{"formula": "SmRuSi", "sg": "P4/nmm", "xc": "GGA-PBE", "magnetic moment per atom [Bohr magnetons per atom]": 2.02, "experiment": "saturation moment per atom 0.05 μB (magnetization)"}
{"formula": "tetragonal FeZnTe₂", "sg": "P4̄m2", "case": "ε_biax = +2.4% in the (001) plane", "xc": "rev-vdW-DF2", "magnetic moment per atom [Bohr magnetons per atom]": 0.00}
{"formula": "tetragonal Ti₃VO₈", "sg": "P4̄m2", "case": "ε = +3% along [001], all other strain components zero", "xc": "DFT-LDA", "magnetic moment per atom [Bohr magnetons per atom]": 0.08}
{"formula": "rhombohedral Ba₃CrNiO₆", "sg": "R3̄c", "xc": "PBE+U", "magnetic moment per atom [Bohr magnetons per atom]": 0.00}